Within EAM (force field), cubic nickel monoaluminide (P213) (lattice parameters set to PtAl values) (remark: without LO-TO splitting) is found to have a highest-frequency Γ mode without LO–TO splitting of 273 cm⁻¹. Within PET-MAD-S 1.6+D3(BJ) (machine-learned potential), trigonal InGa3Te4 (P3m1) (remark: without LO-TO splitting) is found to have a highest-frequency Γ mode without LO–TO splitting of 292 cm⁻¹. Within GGA-PBE, orthorhombic GeSi2N4 (Imma) (+1.6% (001) biaxial strain, out-of-plane dimension fixed) (remark: without LO-TO splitting) is found to have a highest-frequency Γ mode without LO–TO splitting of 841 cm⁻¹. orthorhombic GaIn2P3 (Cmcm) was studied in PET-MAD-S 1.6 (machine-learned potential) (remark: without LO-TO splitting), where its highest-frequency Γ mode without LO–TO splitting equals 345 cm⁻¹. Within PET-OMat-S (machine-learned potential), orthorhombic MnFeIrNi5 (Pmm2) (remark: without LO-TO splitting) is found to have a highest-frequency Γ mode without LO–TO splitting of 267 cm⁻¹. tetragonal RuPdSi4 (P4/mmm) was studied in PET-OMat-S (machine-learned potential) (remark: without LO-TO splitting), where its highest-frequency Γ mode without LO–TO splitting equals 340 cm⁻¹. Within MACE-MPA-0 (machine-learned potential), tetragonal cesium superoxide (I4/mmm) (at p = 4 GPa) (remark: without LO-TO splitting) is found to have a highest-frequency Γ mode without LO–TO splitting of 1201 cm⁻¹. Experimentally, CsO2 (I4/mmm) at ambient pressure has a highest zone-centre phonon of 1136 cm⁻¹ (single crystal, Raman). rhombohedral SiGe (R-3m) was studied in GGA-PBEsol (remark: without LO-TO splitting), where its highest-frequency Γ mode without LO–TO splitting equals 467 cm⁻¹. In experiments on Si0.5Ge0.5 (diamond-type random alloy, Fd-3m), the highest zone-centre phonon is 490 cm⁻¹ (film, 300 K, Raman scattering). Within PET-OMat-S (machine-learned potential), rhombohedral KScO2 (R-3m) (remark: without LO-TO splitting) is found to have a highest-frequency Γ mode without LO–TO splitting of 509 cm⁻¹. Within PET-OMAD-S+D3(BJ) (machine-learned potential), hexagonal AlBNP (P-6m2) (lattice parameters set to AlBNAs values) (remark: without LO-TO splitting) is found to have a highest-frequency Γ mode without LO–TO splitting of 898 cm⁻¹. Within PET-MAD-S 1.6+D3(BJ) (machine-learned potential), wurtzite mercuric telluride (under biaxial strain of -0.75% in the (11-20) plane) (remark: without LO-TO splitting) is found to have a highest-frequency Γ mode without LO–TO splitting of 145 cm⁻¹. Experiment gives HgTe (zinc blende, F-43m) a highest zone-centre phonon of 116 cm⁻¹ (film, 1.5 K, resonant Raman scattering). Within LDA, AgInCl4 (C2/m) (remark: without LO-TO splitting) is found to have a highest-frequency Γ mode without LO–TO splitting of 293 cm⁻¹. rhombohedral Hg2Be3S4Se (R3m) was studied in PET-MAD-S 1.6 (machine-learned potential) (remark: without LO-TO splitting), where its highest-frequency Γ mode without LO–TO splitting equals 626 cm⁻¹. Within GGA-PBEsol, orthorhombic LiC (Immm) (remark: without LO-TO splitting) is found to have a highest-frequency Γ mode without LO–TO splitting of 1888 cm⁻¹. Experiment gives it a highest zone-centre phonon of 1872 cm⁻¹ (powder, Raman at room temperature). γ′-NbCo3 was studied in GGA-PBEsol (remark: without LO-TO splitting), where its highest-frequency Γ mode without LO–TO splitting equals 267 cm⁻¹. Within SevenNet-l3i5 (machine-learned potential), CrMoO6 (P4mm) (remark: without LO-TO splitting) is found to have a highest-frequency Γ mode without LO–TO splitting of 1080 cm⁻¹. IrPt (R-3m) (-1.5% biaxial strain in the (10-10) plane) was studied in GGA-PBEsol (remark: without LO-TO splitting), where its highest-frequency Γ mode without LO–TO splitting equals 218 cm⁻¹. rhombohedral Ga4C (R-3m) was studied in MACE-MPA-0 (machine-learned potential) (remark: without LO-TO splitting), where its highest-frequency Γ mode without LO–TO splitting equals 282 cm⁻¹. Within GFN1-xTB (tight binding), rock salt silicon carbide (remark: without LO-TO splitting) is found to have a highest-frequency Γ mode without LO–TO splitting of 300 cm⁻¹. When SiC (3C (zinc blende), F-43m) is measured, the highest zone-centre phonon is 797.5 cm⁻¹ (292 K, FTIR reflectance). rhombohedral BiSbSe3 (R3m) (under biaxial strain of -0.5% in the (0001) plane) was studied in PBE+D3(BJ) (remark: without LO-TO splitting), where its highest-frequency Γ mode without LO–TO splitting equals 195 cm⁻¹. monoclinic Pt4Si3Ge (Pm) was studied in PET-OMAD-S (machine-learned potential) (remark: without LO-TO splitting), where its highest-frequency Γ mode without LO–TO splitting equals 401 cm⁻¹. Within rev-vdW-DF2, orthorhombic boron nitride (Fmm2) (under biaxial strain of +4.5% in the (010) plane) (remark: without LO-TO splitting) is found to have a highest-frequency Γ mode without LO–TO splitting of 1111 cm⁻¹. Experiment gives unstrained BN (hexagonal layered (h-BN), P63/mmc) a highest zone-centre phonon of 1365 cm⁻¹ (powder, Raman spectroscopy). Within SevenNet-l3i5 (machine-learned potential), rhombohedral ScInN2 (R-3m) (remark: without LO-TO splitting) is found to have a highest-frequency Γ mode without LO–TO splitting of 561 cm⁻¹. Within PET-OMat-S (machine-learned potential), orthorhombic YGaAlN3 (Imm2) (remark: without LO-TO splitting) is found to have a highest-frequency Γ mode without LO–TO splitting of 607 cm⁻¹.